DFT results

Fe14 Ga1 Ti1 in #65 by r2SCAN => bulk modulus 159 GPa
Al6 Ca1 Pt1 in #123 by r2SCAN => volume 19.4 Å³/atom
As1 Li1 O4 Sr1 in #169 by diffusion Monte Carlo on cohesion (with LDA's fixed nodes) => cohesive energy by diffusion Monte Carlo 4.88 eV per atom
SiSe in Cmc21, light: sun, lifetime: 1, gap: HSE06, bands: semilocal by AMSET (on r2SCAN's bands) => mobility of electrons in the cell 62.2 cm²/(V s), mobility of holes in the cell 27.0 cm²/(V s)
Al1 Rb6 Sb3 in #11 by r2SCAN => bulk modulus 14 GPa
Li2 O6 Te1 Ti1 in #34, (102) slab by r2SCAN (remark: may be polar) => surface energy 1.16 J/m2
Cr2 Rh5 in #15 by r2SCAN => net magnetic moment 0.00 μB/atom
Nb4 O5 in #65, double counting: following, bands: pbesol, kelvin: 600 by PBEsol+DMFT at 600 K, paramagnetic => paramagnet's gap by DMFT 0.0 eV, mass enhancement by DMFT 1.13, electronic heat capacity coefficient γ by DMFT, per formula unit 6.3 mJ/(mol K²), lasting local moment by DMFT 0.08 μB, instantaneous local moment by DMFT 1.548 μB
NbSi in Cmcm, (010) surface by r2SCAN => work function 4.56 eV
As2 O6 Sr1 in #162 by r2SCAN => net magnetic moment 0.00 μB/atom
S4 Sn1 Zn2 in #82 by r2SCAN => volume 22.4 Å³/atom
spinel ZnCr₂O₄ by r2SCAN => bulk modulus 200 GPa, shear modulus 76 GPa, Young's modulus 203 GPa; vs experiment: bulk modulus = 183.1 GPa (spinel)